W2Ta3Ni intermetallic (space group P4/mmm); optB88-vdW; N(E) within ~0.2 eV of E_F: 0.954 states/eV per atom
WC-type RuB, -0.8% uniaxial strain along [11-20]; DFT-PBEsol; N(E) within ~0.2 eV of E_F: 0.265 states/eV per atom; Fermi-surface average of v_F: 6.798 10⁵ m/s; E_strained − E_unstrained: 1.009 meV per atom; uniaxial normal stress (compression negative): -3.988 GPa
lanthanum yttrium bismuth telluride La2YBiTe2 (space group Imm2), -2.4% uniaxial strain along [001]; HSE12; theoretical energy gap: 0.0 eV
manganese tantalum boride MnTa3B4 (space group Pmm2); DFT (r2SCAN); total magnetic moment per atom: 0.3 Bohr magnetons per atom
C18H10Cl2O2S2 (space group P-1), at 3 GPa; GW (G0W0@HSE06); theoretical lowest direct band-gap energy E_dir: 2.883 eV; vs measured: C18H10Cl2O2S2 (P-1) at ambient pressure: optical gap = 2.08 eV (295 K, optical spectroscopy)
BaCaCd4As4 (space group Cmmm); SCAN; ΔE_f: -0.6 eV per atom
cadmium iridium fluoride CdIrF6 (space group R-3), on the lattice of HgIrF6; DFT-PBEsol; theoretical energy gap: 0.0 eV
MgPd4Ag4 (space group I4/mmm), -1.5% biaxial strain in the (110) plane; DFT (r2SCAN); N(E) within ~0.2 eV of E_F: 0.318 states/eV per atom; E_strained − E_unstrained: 2.832 meV per atom; direction-averaged in-plane stress σ_ip (positive for tension): -2.042 GPa
Pb4SSeTe2 (space group C2/m); AM05; atomic volume: 31 Å3/atom
titanium cobalt palladium silicide Ti2CoPd2Si4 (space group P-3m1), +0.8% uniaxial strain along [11-20]; DFT (LDA); atomic volume: 15 Å3/atom
Ba2LaCoO6 (space group Fm-3m); DFT (r2SCAN); ΔE_f: -2.5 eV per atom
Pb3SnS4 (space group C2/c); HSE03; theoretical energy gap: 0.4 eV
calcium copper oxide CaCu3O4 (space group Cmmm), -1.5% uniaxial strain along [010]; optB86b-vdW+SOC; theoretical energy gap: 0.0 eV
Mn4Co5 (space group I4/mmm), +1.2% uniaxial strain along [100]; DFT (r2SCAN); total magnetic moment per atom: 2.5 Bohr magnetons per atom
Y3GaSe4S2 (space group P1), +1.2% biaxial strain in the (001) plane; PET-OMat-S (machine-learned potential); E_strained − E_unstrained: 2.010 meV per atom; direction-averaged in-plane stress σ_ip (positive for tension): 1.052 GPa
LaAuSTe (space group R-3m); SG4; N(E) within ~0.2 eV of E_F: 0.025 states/eV per atom
Fe5Ni6Ga intermetallic (space group C2/m); DFT (r2SCAN); N(E) within ~0.4 eV of E_F: 0.589 states/eV per atom; near-E_F spin polarization: -49.90 %; largest on-site spin moment: 3.050 Bohr magnetons
silver gold tin oxide AgAuSnO2 (space group C2/c), on the lattice of AgAuPbO2; hybrid DFT (HSE06); theoretical energy gap: 1.8 eV
CH4N2S (space group P21/c), at 8 GPa; r2SCAN+D3(BJ) (remark: doubtful: two programs disagree under rVV10); effective mass of electrons: 0.88 mₑ
BeHg3STe3 (space group Pmm2); SOGGA (remark: doubtful: it includes the strain energy of another functional's geometry); ΔE_f: -0.1 eV per atom
chromium tantalum niobium silicide CrTa4NbSi6 (space group P2/m); hybrid DFT (HSE06); theoretical energy gap: 0.0 eV
Kr (space group Fm-3m), at 6 GPa; DFT (LDA); atomic volume: 28 Å3/atom
tungsten tin selenide WSn2Se6 (space group P-6m2), on the lattice of WMo2Se6; TM; N(E) within ~0.2 eV of E_F: 0.218 states/eV per atom
Al3B4N6As (space group R3m); WC; N(E) within ~0.4 eV of E_F: 0.057 states/eV per atom
MgCdSi2As4 (space group Aem2); PBEsol+D3(BJ) (remark: doubtful: it includes the strain energy of another functional's geometry); E − E(I-4 ordering): 49.15 meV per atom
potassium thallium bismuth hydride KTlBiH (space group P3m1); hybrid DFT (HSE06); ΔE_f: -0.1 eV per atom
Cs2UO4 (space group I4/mmm); DFT (r2SCAN); lowest zone-centre optic mode frequency (negative when imaginary): 67.20 1/cm; average ε_∞: 3.802; long-wavelength refractive index n_∞ averaged over polarisation directions: 1.950; linear birefringence (e-ray index minus o-ray index): -0.205
Hf4NbS8Te2 (space group P3m1); rVV10; atomic volume: 24 Å3/atom
Rb2GeBr2I2 (space group I4/mmm); DFT (r2SCAN); atomic volume: 40 Å3/atom
Mn5Si2Al (space group I4/mmm); DFT-PBEsol; atomic volume: 11 Å3/atom
titanium tin molybdenum sulfide Ti2SnMoS8 (space group Pmm2); DFT (LDA); N(E) within ~0.4 eV of E_F: 0.571 states/eV per atom
Mn2FeSn intermetallic (space group P4/mmm); DFT (r2SCAN); N(E) within ~0.2 eV of E_F: 0.630 states/eV per atom; Fermi-surface average of v_F: 4.506 10⁵ m/s; near-E_F spin polarization: -37.63 %; largest on-site spin moment: 3.689 Bohr magnetons